CsInI4 (P21/c): theory against experiment

### Volume
| source | value | notes |
|---|---|---|
| HSEsol | 46.65 Å³/atom | calculated |
| r²SCAN+rVV10 | 45.83 Å³/atom | calculated |
| experiment | 47.41 Å³/atom | diffraction |